{"formula": "monoclinic Hg2SO4 (dimercury sulfate)", "sg": "No. 13", "xc": "HSE", "theoretical least direct gap [eV]": 4.02}
{"formula": "LiWSbO6", "sg": "Pbcn", "xc": "HSE", "theoretical least direct gap [eV]": 3.28}
{"formula": "K2Li2SiSe4", "sg": "Ibam", "xc": "HSE", "theoretical least direct gap [eV]": 3.61}
{"formula": "MgF2", "sg": "Pbcn", "xc": "HSE", "theoretical least direct gap [eV]": 9.66, "expt.": "MgF2 (P42/mnm): band gap 12.4 eV (reflectance)"}
{"formula": "LiYTe2", "sg": "R-3m", "xc": "r2SCAN+rVV10", "theoretical least direct gap [eV]": 2.41}
{"formula": "Li2HgO2", "sg": "I4/mmm", "xc": "r2SCAN+D4", "theoretical least direct gap [eV]": 1.37}
{"formula": "tetragonal Li2BeCl4 (lithium beryllium chloride)", "sg": "No. 82", "xc": "HSE", "theoretical least direct gap [eV]": 7.58}
{"formula": "monoclinic SrPb(TeO3)2", "sg": "No. 6", "xc": "HSE", "theoretical least direct gap [eV]": 2.83}
{"formula": "orthorhombic ordered Hg0.5Cd0.5TiO3", "sg": "No. 31", "xc": "HSE", "theoretical least direct gap [eV]": 3.11}
{"formula": "ZnGe4S5", "sg": "P3m1", "xc": "HSE", "theoretical least direct gap [eV]": 1.56}
{"formula": "monoclinic NaVO3 (sodium vanadium trioxide)", "sg": "No. 9", "xc": "HSE", "theoretical least direct gap [eV]": 3.61, "expt.": "NaVO3 (C2/c): band gap 3.1 eV (powder, 295 K, diffuse reflectance)"}
{"formula": "orthorhombic NaMg2Se2Cl", "sg": "No. 36", "xc": "r²SCAN", "theoretical least direct gap [eV]": 3.44}
{"formula": "cubic thallium manganese trichloride", "xc": "HSE", "theoretical least direct gap [eV]": 5.08}
{"formula": "cubic ordered BaHf0.5Ti0.5O3", "sg": "No. 225", "xc": "HSE", "theoretical least direct gap [eV]": 3.99}
{"formula": "Ag2BrCl", "sg": "P4mm", "xc": "vdW-DF-cx", "theoretical least direct gap [eV]": 1.54}
{"formula": "tetragonal BaHg2F6 (barium mercury fluoride)", "sg": "No. 139", "xc": "HSE", "theoretical least direct gap [eV]": 3.77}
{"formula": "cubic KLiSiF6", "sg": "No. 216", "xc": "HSE", "theoretical least direct gap [eV]": 10.44}
{"formula": "BaAu2Se2", "sg": "I41/amd", "xc": "HSE", "theoretical least direct gap [eV]": 2.32}
{"formula": "CuHfTaS5", "sg": "Cmc21", "xc": "HSE", "theoretical least direct gap [eV]": 0.58}
{"formula": "RbAsO2", "sg": "I-4", "xc": "HSE", "theoretical least direct gap [eV]": 4.68}
{"formula": "tetragonal MgIn2SnP4 (magnesium indium tin phosphide)", "sg": "No. 121", "xc": "HSE", "theoretical least direct gap [eV]": 1.81}
{"formula": "orthorhombic Li3Be2I7 (lithium beryllium iodide)", "sg": "No. 64", "xc": "HSE", "theoretical least direct gap [eV]": 4.45, "theoretical band gap with spin-orbit coupling [eV]": 4.09}
{"formula": "cubic Mg2FeH6 (dimagnesium iron hexahydride)", "sg": "No. 225", "xc": "r²SCAN", "theoretical least direct gap [eV]": 2.48}
{"formula": "orthorhombic ScInOCl2", "sg": "No. 63", "xc": "HSE", "theoretical least direct gap [eV]": 3.29}
{"formula": "monoclinic Al2Se3 (dialuminum triselenide)", "sg": "No. 9", "xc": "HSE06+D3", "theoretical least direct gap [eV]": 3.07, "density [g/cm³]": 4.08, "energy above competing phases [meV/atom]": 31, "expt.": "band gap 3.1 eV (α, monoclinic), density 3.91 g/cm³ (monoclinic)"}
{"formula": "monoclinic Hg3(SO4)S2", "sg": "No. 8", "xc": "HSE", "theoretical least direct gap [eV]": 3.40}
{"formula": "T-erbium orthotantalate", "xc": "HSE", "remark": "4f levels left out", "theoretical least direct gap [eV]": 6.50}
{"formula": "trigonal Sc2O2S (scandium oxysulphide)", "sg": "No. 164", "xc": "HSE", "theoretical least direct gap [eV]": 3.93}
{"formula": "monoclinic RhReAs2Te2", "sg": "No. 4", "xc": "HSE", "theoretical least direct gap [eV]": 1.08, "theoretical band gap with spin-orbit coupling [eV]": 0.69}
{"formula": "tetragonal Li2ZnF4 (lithium zinc fluoride)", "sg": "No. 121", "xc": "HSE", "theoretical least direct gap [eV]": 7.48}
{"formula": "monoclinic ordered Cs2Te0.5S2.5", "sg": "No. 8", "xc": "HSE", "theoretical least direct gap [eV]": 2.26}
{"formula": "LiBrO3·H2O", "sg": "P1", "xc": "rev-vdW-DF2", "theoretical least direct gap [eV]": 4.01}